Simulation summary

O2 Si1 [C2221, No. 20] by DFT (r2SCAN) => bulk modulus 20 GPa [experimental value: O2 Si1 (amorphous, fused quartz): bulk modulus = 36.5 GPa (approximate)]
Bi1 Cu1 Li2 S4 [I-42m, No. 121] by DFT (PBEsol) => bulk modulus 42 GPa
Rh1 Ti2 V1 [P4/mmm, No. 123] by PET-OMat-S (machine-learned potential) => bulk modulus 158 GPa
Ir5 Rh1 Si4 [C2/m, No. 12] by MACE-MPA-0 (machine-learned potential) => bulk modulus 245 GPa
IrPtSn4 [P4/mmm] by DFT (LDA) => bulk modulus 131 GPa
Li3ScPd4 [Im-3m] by PET-OMAD-S (machine-learned potential) => bulk modulus 90 GPa
Ag2 Be1 Se4 Ti1 [I-42m, No. 121] by SevenNet-l3i5 (machine-learned potential) => bulk modulus 52 GPa
Ca1 Cd1 F4 [Pmmn, No. 59], periodic 2/2 multilayer by PET-MAD-S 1.6 (machine-learned potential) => bulk modulus 97 GPa
Cd2 Hg1 S2 Se1 [P1, No. 1] by rVV10 => bulk modulus 37 GPa
Cd1 Pb3 S6 Sn2 [C2/m, No. 12] by DFT (PBEsol) => bulk modulus 53 GPa
ordered Hf0.5Zr0.5Br2.5Cl0.5 [Cm, No. 8] by rVV10 => bulk modulus 18 GPa
cubic perovskite SrSiO3, at a pressure of 15 GPa by AFQMC => bulk modulus 295 GPa [experimental value: SrSiO3 (Pm-3m) at ambient pressure: bulk modulus = 211 GPa (diamond-anvil cell P-V data)]
SrAl2C2 [P-3m1] by DFT (PBEsol) => bulk modulus 122 GPa
Al4 As3 Ga1 N2 [I-4m2, No. 119] by PET-OMat-S (machine-learned potential) => bulk modulus 94 GPa
AgCu4In [F-43m] by DFT (PBEsol) => bulk modulus 130 GPa
Mg2 Pb5 S5 Se2 [R3m, No. 160] by MACE-MPA-0 (machine-learned potential) => bulk modulus 52 GPa
Au1 La1 N1 [P4/nmm, No. 129] by optPBE-vdW => bulk modulus 107 GPa
Cu1 Ga1 La1 [C2/m, No. 12] by SevenNet-l3i5 (machine-learned potential) => bulk modulus 49 GPa
Be1 H1 P1 Sr1 [P3m1, No. 156] by MACE-MPA-0 (machine-learned potential) => bulk modulus 65 GPa
SiSbH [R3m] by rev-vdW-DF2 => bulk modulus 20 GPa
Hg4CdSe2Te3 [Imm2] by DFT (PBEsol) => bulk modulus 45 GPa
Al1 As2 Ga2 N1 [P3m1, No. 156] by DFT (PBEsol) => bulk modulus 83 GPa
K1 Sb1 Te2 [R3m, No. 160] by DFT (PBEsol) => bulk modulus 29 GPa
C1 Mo1 N2 Ti2 [I4/mmm, No. 139] by PET-OMAD-S (machine-learned potential) => bulk modulus 262 GPa
Au2 Rh1 Sc1 [P4/mmm, No. 123] by PET-MAD-S 1.6 (machine-learned potential) => bulk modulus 138 GPa
ordered Sr1.5Ca1.5Ag2Zn [C2/m, No. 12] by DFT (PBEsol) => bulk modulus 35 GPa
K2 O4 Te1 [I4/mmm, No. 139] by DFT (PBEsol) => bulk modulus 70 GPa
Hf4 P1 [Pm-3m, No. 221] by DFT (PBEsol) => bulk modulus 124 GPa
Ag1 As1 Sc2 Se2 [I-4m2, No. 119] by DFT (PBEsol) => bulk modulus 56 GPa
S1 Te2 Zn3 [P63mc, No. 186] by DFT (PBEsol) => bulk modulus 56 GPa
ordered Cd0.5Zn0.5S0.625Se0.375 [P3m1, No. 156] by DFT (PBEsol) => bulk modulus 63 GPa
Ba1 Fe2 P2 [I4/mmm, No. 139] by DFT (PBEsol) => bulk modulus 99 GPa